Task: estimate the the study of doping limits (r2SCAN, against HSE06's band edges) result for ordered InAs0.8P0.2 in P21, No. 4.
Answer: n-type doping limit below the conduction-band bottom -1.16 eV and p-type doping limit above the valence-band top -0.64 eV

Task: estimate the r2SCAN+rVV10 result for In3W2Te3Se4 in P-6.
Answer: formation energy -0.41 eV per atom

Q: What does r2SCAN give for Sc2MoC2Cl in P63/mmc, No. 194?
A: The volume is 13.5 Å³ per atom.

Q: What does r2SCAN give for HfTi2Sn2C2 in R-3m, No. 166?
A: The density is 8.14 g/cm³, the cohesive energy is 6.05 eV/atom and the states at Fermi level is 0.306 per eV per atom.

Q: What does r2SCAN give for CuMoO4 in Cmcm, No. 63?
A: The formation energy is -1.60 eV per atom.
Experiment gives CuMoO4 (P-1) a formation enthalpy of -225 kcal/mol (298 K).

Task: estimate the r2SCAN+rVV10 result for Bi2Se3 in P21/m, No. 11.
Answer: bulk modulus 27 GPa
In the lab, Bi2Se3 (rhombohedral tetradymite, R-3m) shows a bulk modulus of 53 GPa (300 K, high-pressure powder XRD).

Q: What does RPBE give for the (131) facet of Ca2Pd2Ge in Cmce, No. 64 (slab: large)?
A: The adsorption energy of H by RPBE is -0.73 eV.

Q: What does r2SCAN+U give for CuV2O6 in C2/c?
A: The shear modulus is 31 GPa and the Young's modulus is 76 GPa.

Task: estimate the r2SCAN result for ordered Zr0.5Ti0.5N in Fd-3m, No. 227.
Answer: volume 10.8 Å³ per atom

Task: estimate the r2SCAN result for RuOsSi4 in Cmce, No. 64 (gap: HSE06, wavelength: 589, thickness: 500).
Answer: calculated Kane energy of the transition across the least direct gap 0.00 eV

Task: estimate the r2SCAN result for the H_i defect in Ti2Ga5Ge in P4/mmm, No. 123.
Answer: binding energy of one added H atom -0.95 eV, volume that one added H atom takes up 3.1 Å³ and change of the cell's net moment with one H atom added 0.00 μB

Q: What does PBEsol give for C14 HfAl2?
A: The shear modulus is 94 GPa and the Young's modulus is 226 GPa.

Q: What does r2SCAN+rVV10 give for Mg2CdTe3 in Cmc21, No. 36?
A: The formation energy is -0.86 eV per atom.

Task: estimate the HSE06 result for AgCuSb2S4 in Pmc21, No. 26.
Answer: calculated least direct gap 1.68 eV

Q: What does r2SCAN give for Ag2CdSiSeS3 in Cm, No. 8 (remark: no self-trapped carrier was found)?
A: The hole self-trapping energy is 0.00 eV.

Task: estimate the HSE06 result for Ga5IrSi3O15 in P21/m, No. 11.
Answer: calculated least direct gap 2.97 eV, calculated band gap with spin-orbit coupling 2.72 eV, density 5.21 g/cm³ and energy above competing phases 52 meV/atom

Task: estimate the r2SCANh result for Mg8PdCd7Si16P32 in P-4, No. 81.
Answer: calculated band gap 1.07 eV

Q: What does r2SCANh give for La16YIr15O48 in P-1, No. 2?
A: The density is 9.69 g/cm³ and the energy above competing phases is 44 meV/atom.

Q: What does r2SCAN give for ScNbFeAl3 in Cm, No. 8?
A: The volume is 16.0 Å³ per atom.

Q: What does HSE06 give for monoclinic FeAsO4?
A: The calculated band gap is 4.15 eV.

Task: estimate the r2SCAN+rVV10 result for Pb4CdTe5 in I4/m, No. 87.
Answer: magnetic moment 0.00 μB per atom

Q: What does r2SCAN give for ordered TiSn0.125Si1.875O6 in P1, No. 1?
A: The bulk modulus is 109 GPa.

Task: estimate the r2SCAN result for CsPd4As2 in R-3m, No. 166.
Answer: magnetic moment 0.00 μB per atom

Task: estimate the r2SCAN+rVV10 result for ordered AgIn0.2Ga4.8Se8 in P1, No. 1.
Answer: magnetic moment 0.00 μB per atom